Computed values

| formula | space group | observed | method | volume [Å³ per atom] |
|---|---|---|---|---|
| Fe1 Li1 S1 Te1 | P3m1 | - | DFT-LDA | 18.6 |
| Nb2CP | P63/mmc | - | PET-OMat-S (machine-learned potential) | 13.8 |
| Li4 O3 S1 | P3m1 | - | MACE-MPA-0 (machine-learned potential) | 10.0 |
| B1 SrSe | - | volume = 30.23 Å³/atom (diffraction) | DFT-LDA | 28.7 |
| WC-type NbN | - | volume = 10.44 Å³/atom (diffraction) | r2SCAN meta-GGA | 10.9 |
| B2 Nb1 | Cmmm | - | DFT (PBEsol) | 9.1 |
| Al1 N3 Sc2 | I4/mmm | - | MACE-MPA-0 (machine-learned potential) | 10.7 |
| Mg1 Pb4 Se6 Sn1 | P2/m | - | DFT (PBE) | 28.2 |